Calculated properties

tetragonal CdLiBN₂ (space group I4̄m2, #119) | AM05+U | elastic stiffness constant C13 67.50 GPa | elastic stiffness constant C33 146.7 GPa | elastic stiffness constant C44 10.27 GPa | polycrystalline Poisson's ratio ν (Hill average) 0.385 | longitudinal sound velocity vl (polycrystalline) 5.445 km s⁻¹ | speed of sound (shear waves, polycrystal) 2.356 km s⁻¹
tetragonal Bi₅InEu₂ (space group I4/mmm, #139) | r²SCAN (remark: not the ground state) | elastic stiffness constant C13 42.04 GPa | elastic stiffness constant C33 50.89 GPa | elastic stiffness constant C44 20.90 GPa | largest atomic spin magnetic moment 6.905 μ_B | polycrystalline Poisson's ratio ν (Hill average) 0.377 | longitudinal sound velocity vl (polycrystalline) 2.513 km s⁻¹
hexagonal AuAgCs₂Se₂ (space group P6̄m2, #187) | LDA+SOC | elastic stiffness constant C13 17.77 GPa | elastic stiffness constant C33 47.75 GPa | elastic stiffness constant C44 15.83 GPa | polycrystalline Poisson's ratio ν (Hill average) 0.308 | longitudinal sound velocity vl (polycrystalline) 3.058 km s⁻¹ | speed of sound (shear waves, polycrystal) 1.610 km s⁻¹
hexagonal Au₂Ta (space group P6/mmm, #191) | r²SCAN | elastic stiffness constant C13 112.5 GPa | elastic stiffness constant C33 399.1 GPa | elastic stiffness constant C44 35.51 GPa | polycrystalline Poisson's ratio ν (Hill average) 0.360 | longitudinal sound velocity vl (polycrystalline) 3.975 km s⁻¹ | speed of sound (shear waves, polycrystal) 1.861 km s⁻¹
wurtsalt ZnZrN2 (space group P3m1) | PBEsol | elastic stiffness constant C13 98.96 GPa | elastic stiffness constant C33 355.5 GPa | elastic stiffness constant C44 51.00 GPa | polycrystalline Poisson's ratio ν (Hill average) 0.307 | longitudinal sound velocity vl (polycrystalline) 6.966 km s⁻¹ | speed of sound (shear waves, polycrystal) 3.675 km s⁻¹
trigonal CdTlSbBr₆ (space group P312, #149) | PBEsol | elastic stiffness constant C13 12.61 GPa | elastic stiffness constant C33 15.10 GPa | elastic stiffness constant C44 7.05 GPa | polycrystalline Poisson's ratio ν (Hill average) 0.350 | longitudinal sound velocity vl (polycrystalline) 2.199 km s⁻¹ | speed of sound (shear waves, polycrystal) 1.056 km s⁻¹
Al6Si5 (space group R-3c) | r²SCAN | elastic stiffness constant C13 43.54 GPa | elastic stiffness constant C33 178.8 GPa | elastic stiffness constant C44 45.02 GPa | polycrystalline Poisson's ratio ν (Hill average) 0.244 | longitudinal sound velocity vl (polycrystalline) 7.932 km s⁻¹ | speed of sound (shear waves, polycrystal) 4.615 km s⁻¹
tetragonal ordered KBr₀.₅I₀.₅ (space group P4/mmm, #123) | PBEsol+D3 | elastic stiffness constant C13 4.44 GPa | elastic stiffness constant C33 41.45 GPa | elastic stiffness constant C44 4.26 GPa | polycrystalline Poisson's ratio ν (Hill average) 0.293 | longitudinal sound velocity vl (polycrystalline) 2.992 km s⁻¹ | speed of sound (shear waves, polycrystal) 1.619 km s⁻¹
trigonal AlPSnS (space group P3m1, #156) | rev-vdW-DF2 | elastic stiffness constant C13 15.45 GPa | elastic stiffness constant C33 29.41 GPa | elastic stiffness constant C44 12.85 GPa | polycrystalline Poisson's ratio ν (Hill average) 0.239
Fe6GaGe (space group P4/mmm) | PBEsol | elastic stiffness constant C13 178.5 GPa | elastic stiffness constant C33 263.1 GPa | elastic stiffness constant C44 132.1 GPa | largest atomic spin magnetic moment 2.291 μ_B | magneto-crystalline anisotropy energy per atom (positive values indicate an easy axis) -0.004 meV atom⁻¹ | MAE density (easy axis if positive) -0.059 MJ/m³
tetragonal NiIr (space group I4₁/amd, #141) | r²SCAN | elastic stiffness constant C13 229.4 GPa | elastic stiffness constant C33 493.9 GPa | elastic stiffness constant C44 177.4 GPa | polycrystalline Poisson's ratio ν (Hill average) 0.297 | longitudinal sound velocity vl (polycrystalline) 5.445 km s⁻¹ | speed of sound (shear waves, polycrystal) 2.926 km s⁻¹
trigonal Lu₆O₆SeS₂ (space group P3̄1m, #162) | r²SCAN | elastic stiffness constant C13 83.27 GPa | elastic stiffness constant C33 228.2 GPa | elastic stiffness constant C44 87.05 GPa | polycrystalline Poisson's ratio ν (Hill average) 0.265 | longitudinal sound velocity vl (polycrystalline) 5.068 km s⁻¹ | speed of sound (shear waves, polycrystal) 2.865 km s⁻¹
hexagonal Al₃Pd₂U (space group P6/mmm, #191) | PBEsol (remark: not the ground state) | elastic stiffness constant C13 84.85 GPa | elastic stiffness constant C33 263.6 GPa | elastic stiffness constant C44 76.98 GPa | largest atomic spin magnetic moment 1.969 μ_B | polycrystalline Poisson's ratio ν (Hill average) 0.275 | longitudinal sound velocity vl (polycrystalline) 5.140 km s⁻¹ [observed: ordered moment = 0.85 μB (hexagonal, for U)]
tetragonal Pd₆FeMg (space group P4/mmm, #123) | PBEsol | elastic stiffness constant C13 150.0 GPa | elastic stiffness constant C33 218.1 GPa | elastic stiffness constant C44 91.10 GPa | largest atomic spin magnetic moment 3.177 μ_B | magneto-crystalline anisotropy energy per atom (positive values indicate an easy axis) 0.000 meV atom⁻¹ | MAE density (easy axis if positive) 0.000 MJ/m³
rhombohedral BiInAg₂I₆ (space group R3, #146) | r²SCAN | elastic stiffness constant C13 10.04 GPa | elastic stiffness constant C33 10.11 GPa | elastic stiffness constant C44 4.46 GPa | polycrystalline Poisson's ratio ν (Hill average) 0.348 | longitudinal sound velocity vl (polycrystalline) 1.844 km s⁻¹ | speed of sound (shear waves, polycrystal) 0.890 km s⁻¹
trigonal ordered Cd₀.₂₅Mg₀.₅Zn₀.₂₅S (space group P3m1, #156) | optPBE-vdW | elastic stiffness constant C13 38.28 GPa | elastic stiffness constant C33 102.1 GPa | elastic stiffness constant C44 17.13 GPa | polycrystalline Poisson's ratio ν (Hill average) 0.342 | longitudinal sound velocity vl (polycrystalline) 5.155 km s⁻¹ | speed of sound (shear waves, polycrystal) 2.527 km s⁻¹